Calculated properties

We ran DFT (PBEsol) on Ta5In2C3 (space group R-3m) and found that its mean atomic volume is 14 Å³ per atom.
We ran DFT (PBEsol) on zinc-blende BeTe (+1.6% biaxial strain parallel to (111)) and found that its mean atomic volume is 23 Å³ per atom.
We ran r2SCAN meta-GGA on pyrite-type SiN2 (-1.2% uniaxial deformation along [001]) and found that its mean atomic volume is 7 Å³ per atom.
When KInO2 (space group R-3m) is calculated with r2SCAN meta-GGA, the mean atomic volume is 15 Å³ per atom.
We ran DFT (PBEsol) on CaBSbO5 (space group P3_121) and found that its mean atomic volume is 13 Å³ per atom.
In experiments on HgSe (F-43m), the volume is 28.15 Å³/atom (diffraction). When HgSe (space group R3m) is calculated with PET-MAD-S 1.6 (machine-learned potential), the mean atomic volume is 30 Å³ per atom.
When MgCd2Zn3Te6 (space group Cm) (-0.75% biaxial strain parallel to (010)) is calculated with PET-OMat-S (machine-learned potential), the mean atomic volume is 32 Å³ per atom.
When Cr2SnC (space group R3m) is calculated with MACE-MPA-0 (machine-learned potential), the mean atomic volume is 13 Å³ per atom.